Calculated properties

## FeBi2PbO6 (space group R3), R3 order with 29% unlike pairs
HSE results
maximum local spin moment: 4.111 μB

## BaSrTiS₄ (space group P2₁/m)
HSE results
atomic volume: 27 Å³/atom

## ordered Cd₀.₇₅Mg₀.₂₅S₀.₅Te₀.₅ (space group Pmm2)
PBE0 results
calculated electronic band gap: 2.4 eV

## C3H5N9 (space group P-1), +3% biaxial strain in the (001) plane, other dimensions held
rVV10 results
calculated direct gap Eg,dir: 3.294 eV

## Sr₃Bi₂Te₆ (space group R3̄m)
MACE-MPA-0+D3(BJ) (machine-learned potential) results
Hill-averaged shear modulus GH: 20.11 GPa
Young's modulus E in the Hill approximation: 51.11 GPa
second-order elastic constant C11: 64.32 GPa
second-order elastic constant C12: 18.77 GPa
second-order elastic constant C13: 28.77 GPa
second-order elastic constant C33: 53.27 GPa

## orthorhombic tungsten monoboride, +1.2% isotropic strain within the (001) plane
GGA-PBEsol results
calculated electronic band gap: 0.0 eV
measured: unstrained WB (Cmcm): band gap 0 eV (a metal, no gap)

## CsGaCdCl₆ (space group P312)
MACE-MPA-0 (machine-learned potential) results
Hill-averaged shear modulus GH: 6.28 GPa
Young's modulus E in the Hill approximation: 16.49 GPa
second-order elastic constant C11: 32.02 GPa
second-order elastic constant C12: 16.37 GPa
second-order elastic constant C13: 7.54 GPa
second-order elastic constant C33: 16.96 GPa

## Hf₄MoGe₃ (space group I4/mcm)
PET-MAD-S 1.6 (machine-learned potential) results
lowest zone-centre optic mode frequency (negative when imaginary): 66.12 1/cm